DFT results

compound, space group, system, theory, remark, result, experiment
NbTe₃, "Cmcm, orthorhombic", "atomically thin sheet, 1 layer", r2SCAN+D3(BJ), -, average distance from each atom to its closest neighbor 2.838 Å; vertical distance between the top and bottom atoms 4.464 Å; unit cell dimension a 3.661 Å; b 8.626 Å, -
Al2Te2ClBr, Cm, "neutral Cl vacancy, 36-atom cell, from the pure elements", rVV10, -, formation energy 3.45 eV, -
(11-20)-oriented Cd₂Zn₂S₃Te surface, "R3m, rhombohedral", 6.1 Å film, HSE06, -, ionization potential 6.19 eV, -
ZrTiSe₄, "P2/m, monoclinic", -, LDA, -, electronic density of states near the Fermi level (within about 0.4 eV) 0.312 states/eV per atom, -
PbHfO3, P21/m, "(010) surface, 10.3 Å film", HSE06, -, calculated minimum direct band gap 3.766 eV, "bulk PbHfO3 (perovskite, Pbam): band gap 3.4 eV (optical measurement)"
Pd3Se2, Cmcm, "(100) surface, 3.6 Å film", MACE-MPA-0 (machine-learned potential), -, surface energy γ 0.19 J m⁻², -
Co₃TlInO₈, "Cm, monoclinic", -, OFR2, doubtful: it includes the strain energy of another functional's geometry, enthalpy of formation -1.26 eV per atom, -
(10-11)-oriented SrMg₂As₂ surface, "P-3m1, trigonal", 13.5 Å film, BEEF-vdW, -, calculated minimum direct band gap 1.368 eV, -
CsAlSe₂, "Ama2, orthorhombic", -, PET-MAD-S 1.6+D3(BJ) (machine-learned potential), -, G_Hill 7.50 GPa; VRH-averaged elastic modulus E 19.35 GPa; Poisson's ratio (Voigt–Reuss–Hill average) 0.289; vL (polycrystal) 2.670 km/s; polycrystalline transverse sound velocity 1.454 km/s; Debye temperature from elastic constants 144.7 K, -
Bi₃Te₂Se, "P-3m1, trigonal", "neutral vacant Te site (Va_{Te}) (site 2 of 2), 36-atom cell, from the pure elements", SCAN, doubtful: it includes the strain energy of another functional's geometry, formation energy 1.64 eV, -
MgCdSe₂, "P3m1, trigonal", -, B3PW91, -, calculated max. energy gap near EF 2.426 eV; calculated highest occupied to lowest unoccupied eigenvalue gap 2.426 eV, -
Sc₄Ir₃Ag, "R-3m, rhombohedral", -, LDA, -, calculated band gap 0.00 eV, -